Simulation summary

PdIn (space group P63/mmc) / SCAN+rVV10 / cell volume per atom: 19.9 Å³/atom
Y3Sb2Te (space group P-3m1) / DFT-LDA / lowest zone-center optical phonon frequency (negative if imaginary): 85.79 cm⁻¹
RuAl3 (space group Cmcm) / hybrid DFT (HSE06) / calculated energy gap: 0.00 eV
CaYZn2Ge2 (space group P-3m1) / DFT (r2SCAN) / ΔEf: -0.68 eV per atom
NbPtAl2 (space group P4/mmm) / MN15-L / calculated energy gap: 0.00 eV
BiSb3P4S4 (space group P1) / LAK / CBM effective mass: 0.35 mₑ
KPN2 (space group Fd-3m) / DFT (r2SCAN) / calculated energy gap: 3.19 eV
Al4CO4 (space group Cmc21), -1% [010] uniaxial strain / DFT (r2SCAN) / lowest zone-center optical phonon frequency (negative if imaginary): 159.6 cm⁻¹ / mean clamped-ion dielectric constant: 3.149 / mean long-wavelength refractive index: 1.774 [experiment: unstrained Al4CO4 (orthorhombic): refractive index = 2.01 (at 589 nm, greatest principal value)]
NaBiHf2O6 (space group R3), +1% uniaxial strain along [11-20] / r2SCAN+D3(BJ)-ATM / calculated energy gap: 3.72 eV
Mo3TeS2Se3 (space group Cm) / hybrid DFT (HSE06) (remark: doubtful: it includes the strain energy of another functional's geometry) / enthalpy of mixing ΔH_mix from the Cm end members MoSSe and MoTeSe: 1.28 meV per atom
Mg2Hg4SeS5 (space group Cm) / DFT (r2SCAN) / cell volume per atom: 25.4 Å³/atom
Ni4Zn3Al (space group I4/mmm), under 2.5 GPa / DFT (r2SCAN) / lowest zone-center optical phonon frequency (negative if imaginary): 168.2 cm⁻¹
SrScAg5 (space group I-4m2) / r2SCAN+D3(BJ)-ATM / mean density of states in a window of roughly ±0.2 eV centred on EF: 0.524 states/eV per atom
LiGaSe2 (space group P-4m2), on the lattice of LiGaS2 / DFT (PBEsol) / calculated energy gap: 1.72 eV [experiment: unstrained LiGaSe2 (Pna21): band gap = 3.3 eV (powder, diffuse reflectance)]
GaSb2BP4 (space group Pm) / hybrid DFT (HSE06) / CBM effective mass: 0.33 mₑ
NaZrO3 (space group C2/m) / hybrid DFT (HSE06) (remark: doubtful) / hole conductivity effective mass (directional harmonic mean): 6.287 mₑ
Mg3Zn4Se7 (space group R3m) / r2SCAN+D3(BJ) (remark: doubtful: it includes the strain energy of another functional's geometry) / ΔEf: -1.09 eV per atom
Al2BP2As (space group I-4m2), biaxially strained by -2.4% in the (001) plane / hybrid DFT (HSE06) / calculated energy gap: 1.48 eV
W6IrAl (space group Pm-3) / HSE12 / mean density of states in a window of roughly ±0.2 eV centred on EF: 0.681 states/eV per atom
SnHfGe2 (space group P3m1) / revTPSS (remark: doubtful: it includes the strain energy of another functional's geometry) / ΔEf: 0.28 eV per atom
Mg2Cd2ZnS5 (space group I-4m2) / DFT (r2SCAN) / lowest zone-center optical phonon frequency (negative if imaginary): 46.16 cm⁻¹ / directionally averaged lattice thermal conductivity κL at 300 K: 7.816 W m⁻¹ K⁻¹ / κph(300 K) perpendicular to the c axis: 9.188 W m⁻¹ K⁻¹ / isotopically pure lattice thermal conductivity κ_pure at 300 K, averaged over x, y and z: 8.073 W m⁻¹ K⁻¹
Al2SbAs (space group P-4m2), (4,4) superlattice / DFT (r2SCAN) / cell volume per atom: 26.0 Å³/atom
TiGa (space group Cmcm) / hybrid DFT (HSE06) / mean density of states in a window of roughly ±0.2 eV centred on EF: 0.525 states/eV per atom / average electron speed at the Fermi level: 5.364 10⁵ m/s / structural energy difference relative to the P4/mmm form: 54.96 meV per atom
PbCl2 (space group P21/m), +1% biaxial strain in the (100) plane / DFT (r2SCAN) (remark: without LO-TO splitting) / highest phonon wavenumber at q = 0 (without LO–TO splitting): 191 cm⁻¹
In2AlPSb2 (space group Cm) / hybrid DFT (HSE06) / lowest zone-center optical phonon frequency (negative if imaginary): 53.47 cm⁻¹
Na2HfTeO6 (space group R-3) / DFT (PBEsol) / lowest zone-center optical phonon frequency (negative if imaginary): 79.88 cm⁻¹
Y2ScCu2AgO6 (space group C2) / DFT (r2SCAN) / cell volume per atom: 14.8 Å³/atom
Hf2W (space group I4/mmm) / DFT (PBEsol) / ΔEf: 0.12 eV per atom
MgBeGe2P4 (space group I-4), +1% biaxial strain in the (110) plane / DFT (r2SCAN) / lowest zone-center optical phonon frequency (negative if imaginary): 126.0 cm⁻¹
CoB (space group P63/mmc), on the lattice of IrB / MS2 (remark: doubtful) / total magnetic moment per atom: 0.04 μ_B/atom
CdZn3W4O16 (space group P2) / r2SCAN+D3(BJ)-ATM (remark: doubtful) / hole conductivity effective mass (directional harmonic mean): 1.144 mₑ
Zr2RuHg (space group P4/mmm) / DFT (r2SCAN) / density: 10.34 g/cc / mean NN distance: 2.883 Å / lattice parameter a: 3.233 Å / c: 7.437 Å / Hg-site bond length averaged over the 8 nearest neighbours: 3.089 Å